We ran optB88-vdW on delafossite CuRhO2 in R-3m (+1.6% biaxial strain in the (0001) plane, other dimensions held) and found that its strain energy is 5.867 meV atom⁻¹ and its average of the two in-plane principal stresses (tension taken as positive) is 4.682 GPa.
As measured, GaN (F-43m) has a band gap of 3.3 eV (zincblende, 0 K, direct). We ran HSE06@PBE on zinc-blende GaN in F-43m and found that its calculated energy gap is 3.01 eV.
In experiments on ZnS (sphalerite, F-43m), the band gap is 3.8 eV (p-type). We ran PW91 on zinc blende ZnS (-0.75% uniaxial deformation along [111]) and found that its calculated energy gap is 2.18 eV.
Measurements on In (I4/mmm) find a band gap of 0 eV (a metal, no gap). We ran r²SCAN+rVV10 on In in I4/mmm and found that its calculated energy gap is 0.00 eV.
Experiment gives Ga2Pt (Fm-3m) a = 5.91 Å (C1 (fluorite or antifluorite type)). When fluorite-type Ga2Pt in Fm-3m, no. 225 is calculated with PBEsol, the lattice parameter along the a axis is 5.922 Å, the calculated density is 10.70 g/cm^3, the average nearest-neighbor distance ⟨d_NN⟩ is 2.564 Å, the shortest Pt–neighbor distance in the first coordination shell is 2.564 Å and the longest Pt–neighbour distance in the first coordination sphere is 2.564 Å.
Experimentally, W (Im-3m) has a C44 of 161 GPa (bcc, single crystal, 298 K), a Poisson's ratio of 0.28 (wire), a longitudinal speed of sound of 5221 m/s (293 K, annealed), a transverse speed of sound of 2887 m/s, or 2.887 km/s (293 K) and a Debye temperature of 310 K (bcc, mean value). We ran PBEsol on W in Im-3m and found that its second-order elastic constant C44 is 152.2 GPa, its Poisson's ratio from the Hill-averaged bulk and shear moduli is 0.292, its aggregate compressional wave velocity V_P is 5.257 km/s, its isotropic aggregate V_S is 2.849 km/s and its elastic-constant Debye temperature T_D is 377.9 K.
As measured, LiF (Fm-3m) has a band gap of 13.6 eV (NaCl structure). We ran PBEsol on lithium fluoride (LiF) and found that its calculated minimum direct band gap is 9.088 eV.
When Pd2AuSbSn in P3m1 is calculated with r²SCAN+SOC (remark: doubtful: it includes the strain energy of another functional's geometry), the formation energy per atom is -0.28 eV per atom.
As measured, BaFI (P4/nmm) has a volume of 28.74 Å³/atom (diffraction). When matlockite-type BaFI in P4/nmm, no. 129 is calculated with r²SCAN, the mean atomic volume is 29.2 Å³ per atom.
Experiment gives unstrained SiO2 (P42/mnm) a thermal conductivity of 80 W/(m K) (single crystal, 295 K, time-domain thermoreflectance). When stishovite (SiO2) in P42/mnm (-2% uniaxial strain along [110]) is calculated with PET-MAD-S 1.6 (machine-learned potential), the lattice thermal conductivity at 300 K, averaged over x, y and z is 87.09 W m⁻¹ K⁻¹, the in-plane (⊥ c) lattice thermal conductivity at 300 K is 73.88 W m⁻¹ K⁻¹, the c-axis κ_lat at 300 K is 113.5 W m⁻¹ K⁻¹ and the lattice thermal conductivity (κ_xx + κ_yy + κ_zz)/3 at 300 K with one isotope per element is 89.11 W m⁻¹ K⁻¹.
We ran PET-OMAD-S (machine-learned potential) on tetragonal KCsH2 in P4/mmm, no. 123 and found that its mean atomic volume is 26.9 Å³ per atom.
When unstrained Ga0.5In0.5P (alloy, F-43m) is measured, the band gap is 1.9 eV (298 K, direct, random alloy (disordered Ga/In)). When CuAu-ordered GaInP2 in P-4m2, no. 115 ((001) in-plane biaxial strain of +2%) is calculated with PBE, the calculated minimum direct band gap is 0.901 eV.